Sn5S4Se6 [P3m1, trigonal]; TPSSh; calculated widest gap near the Fermi level 1.114 eV; calculated gap between filled and empty levels 1.114 eV [experimental value: SnS0.8Se1.2 (alloy, P-3m1): optical gap = 1.53 eV (300 K, piezoreflectance)]
La3In2Ga2 [C2/m]; GGA-PBEsol; bulk modulus 55 GPa
Sr3MgV2O9 [P-3m1, trigonal], Mo-for-vanadium substitution, 1/6 substitution; r2SCAN meta-GGA; lattice constant a 5.493 Å; lattice constant c 6.742 Å; mean distance from the doped site to its 6 nearest neighbours 1.906 Å; change in volume per atom 1.364 %
Mg3Y4Bi(11-20) slab [R-3m, rhombohedral], film 13.3 angstroms in thickness; HSE06 hybrid DFT; calculated band gap 0.00 eV
selenious anhydride [P212121, orthorhombic], N-for-O substitution (1-fold site), 1/16 substitution; r²SCAN+rVV10; net spin moment of the cell 1 μB; largest spin moment on one atom 0.663 μB
ZrMo2Se4Te2, two-dimensional structure; SCAN+rVV10; density of states within about 0.4 eV of the Fermi level 0.398 states/eV per atom
Zr3RhN [Cmcm, orthorhombic]; r2SCAN meta-GGA; formation energy -1.20 eV per atom
BaLa2Co(11-20) slab [P-3m1, trigonal], film 4.1 angstroms in thickness; r2SCAN meta-GGA; mean distance to the nearest neighbour 2.855 Å; distance between the film's outermost nuclei 2.895 Å; shortest distance between two atoms 2.411 Å
α-molybdenum(IV) telluride, Ir-for-Mo substitution, 1/8 substitution; rev-vdW-DF2; calculated gap between filled and empty levels 0.000 eV
SrVO3 [P21/m, monoclinic], Bi-for-vanadium substitution, 1/6 substitution; HSEsol; calculated gap between filled and empty levels 1.832 eV; net spin moment of the cell 4 μB; largest spin moment on one atom 0.782 μB
Sc5Al3N8 [P4mm, tetragonal]; r2SCAN meta-GGA; calculated widest gap near the Fermi level 0.631 eV; calculated gap between filled and empty levels 0.631 eV
TaPt12Al3 [P4/mmm, tetragonal], neutral Pt antisite on the Al site (site 2 of 2), calculated in a cell of 32 atoms; MS1; density of states within about 0.4 eV of the Fermi level 0.555 states/eV per atom
Ba8Cu5AuZn2 [Fmm2, orthorhombic]; GGA-PBEsol; formation energy -0.10 eV per atom
Fe4Zn3(001) slab [I4/mmm, tetragonal], film 10.0 angstroms in thickness; HSE06 hybrid DFT (remark: doubtful: it includes the strain energy of another functional's geometry); surface energy 0.96 J/m²
V2IrTe6(100) slab [C2/m, monoclinic], film 9.6 angstroms in thickness; GGA-PBEsol; work function 4.84 eV
CaIrGaAl [R3m], neutral Ga vacancy, 52-atom cell, from the pure elements; AM05 (remark: doubtful: it includes the strain energy of another functional's geometry); formation energy 1.94 eV
Hf2Sn2S5Te3 [Cm, monoclinic], neutral Sn self-interstitial, 36-atom cell, μi = μi(pure element); GGA-PBEsol; formation energy -0.30 eV
MgZn3Se3Te(11-20) slab [R3m, rhombohedral], film 4.1 angstroms in thickness; HISS+SOC; ionization potential 6.64 eV
AgZn2GaTe4 [Pm]; r2SCAN meta-GGA; bulk modulus 45 GPa
TaNbNi4Cu2 [Pmm2, orthorhombic]; PET-OMat-S (machine-learned potential); volume 12.7 Å³ per atom
Mg3La2YAg3 [Amm2]; BEEF-vdW; volume 26.0 Å³ per atom
Au4Ag5In, (100) film, about 7 Å thick (on the ordered crystal's own axes), with Pt for the outermost Ag; TM (remark: doubtful); density of states within about 0.2 eV of the Fermi level 0.278 states/eV per atom
HfTi2SiO8(010) slab [Cmm2, orthorhombic], film 9.7 angstroms in thickness; r²SCAN+D3(BJ); electron affinity 5.77 eV
PbAt2 [P63mc, hexagonal], two-dimensional structure, 4 ML; mBEEF; electron affinity 4.04 eV